Simulation summary

Crystal  Space group  Case  experiment  Functional  Remark  Result
tetragonal Hf₂PdH₂  I4/mmm, tetragonal  (001)-plane biaxial strain: +3%  -  DFT (PBE)  -  cell volume per atom 12.8 Å³/atom
monoclinic ordered CdS₀.₄Se₀.₆  C2/m, monoclinic  applied [100]–[010] shear of +4.5%  -  r2SCAN meta-GGA  -  mean nearest-neighbor separation 2.720 Å; shortest bond length from S to its first coordination sphere 2.671 Å; maximum first-shell bond length around sulfur 2.876 Å
berlinite AlPO4  P3121  -  volume = 12.89 Å³/atom (diffraction)  DFT (PBE)  -  cell volume per atom 13.7 Å³/atom
Mg3SSeTe  P3m1  -1% uniaxial strain along [11-20]  -  r2SCAN+rVV10  -  calculated bandgap 1.86 eV
TiNbO4  P-421m  -  -  DFT (PBE)  -  cell volume per atom 11.4 Å³/atom
trigonal TaCr₄CN₄  P3m1, trigonal  lattice parameters set to TaNb₄CN₄ values  -  DFT (PBE)  -  mean nearest-neighbor separation 2.105 Å; Cr-site bond length averaged over the 6 nearest neighbours 2.248 Å
rhombohedral Al₇P₃Sb₄  R3m, rhombohedral  -  -  PET-MAD-S 1.6+D3(BJ) (machine-learned potential)  -  cell volume per atom 25.1 Å³/atom
TiBiSc2O6  R32  -  -  DFT-LDA  doubtful  average DOS within approximately ±0.2 eV of the Fermi level 0.412 states/eV per atom; spin polarization near EF 1.48 %
rhombohedral ordered Al₀.₅In₀.₅GaS₃  R3, rhombohedral  applied [0001]–[11̄00] shear of +1.8%  -  HSE06@PBE  -  calculated lowest direct band-gap energy E_dir 2.066 eV
ZrAsBr  -  isolated sheet, +2% in-plane biaxial strain  -  DFT (PBEsol)  -  energy relative to the unstrained structure 6.361 meV per atom; average in-plane stress (tensile positive) 1.221 N/m
cubic Ga₃Li  Pm3̄m, cubic  (111)-plane biaxial strain: -0.8%  -  DFT (PBE)  -  lowest optical-branch frequency at the BZ center (negative for an imaginary mode) 90.42 cm⁻¹
WVO4  P2/m  +1.5% uniaxial strain along [001]  -  DFT (PBE)  -  a-axis length 4.718 Å; lattice constant b 2.849 Å; lattice constant c 4.841 Å; mass per unit volume 7.629 g/cm3; mean nearest-neighbor separation 1.972 Å; shortest bond length from V to its first coordination sphere 1.983 Å
VSi3C4  P3m1  -  -  MACE-MPA-0 (machine-learned potential)  -  B0 197 GPa
monoclinic SnO₂  C2/m, monoclinic  -  SnO2 (P42/mnm): volume = 11.91 Å³/atom (diffraction)  DFT (PBE)  -  cell volume per atom 14.5 Å³/atom
tetragonal ordered InSb₀.₅As₀.₅  P4̄m2, tetragonal  +3% strain applied along the [001] axis  -  DFT (PBE)  -  lowest optical-branch frequency at the BZ center (negative for an imaginary mode) 35.61 cm⁻¹
Nb2CAs MAX phase  P63/mmc  -2.4% biaxial strain in the (0001) plane  -  LDA+SOC  -  average DOS within approximately ±0.2 eV of the Fermi level 0.388 states/eV per atom
B1 RbBr  -  under an applied pressure of 2 GPa  -  PBE+SOC  -  effective mass of electrons 0.36 m₀
trigonal ordered InSe₀.₇₅S₀.₂₅  P3m1, trigonal  -  -  PBE+D3(BJ)  -  mh* (harmonic average over directions) 0.130 m₀
tetragonal ordered Mg₀.₅Zn₀.₅SiAs₂  I4̄, tetragonal  uniaxial ε_[110] = -3.6%, ε⊥ = 0  -  HSE06@PBE  -  calculated lowest direct band-gap energy E_dir 1.707 eV
2H-CuGaO₂  -  +1.6% (0001) biaxial strain, out-of-plane dimension fixed  unstrained CuGaO2 (Pna21): band gap = 1.47 eV (powder, diffuse reflectance absorption edge)  HSE06+D3(BJ)  -  calculated lowest direct band-gap energy E_dir 3.353 eV
orthorhombic NbTi₃Si₄  Pmmm, orthorhombic  +1.5% (100) biaxial strain, out-of-plane dimension fixed  -  DFT-LDA  -  average DOS within approximately ±0.2 eV of the Fermi level 0.582 states/eV per atom; energy relative to the unstrained structure 6.651 meV per atom; direction-averaged in-plane stress σip (positive for tension) 4.804 GPa
trigonal VWS₃Te  P3m1, trigonal  lattice parameters set to TaWS₃Te values  -  r2SCAN meta-GGA  -  average DOS within approximately ±0.2 eV of the Fermi level 0.174 states/eV per atom; spin polarization near EF 37.17 %; maximum atom-resolved spin moment 1.211 Bohr magnetons
orthorhombic VTiSi₂  Pmmm, orthorhombic  -  -  PET-OMat-S (machine-learned potential)  -  formation energy -0.41 eV per atom
orthorhombic Ti₃SiO₈  Cmmm, orthorhombic  -  -  MACE-MPA-0 (machine-learned potential)  -  cell volume per atom 9.9 Å³/atom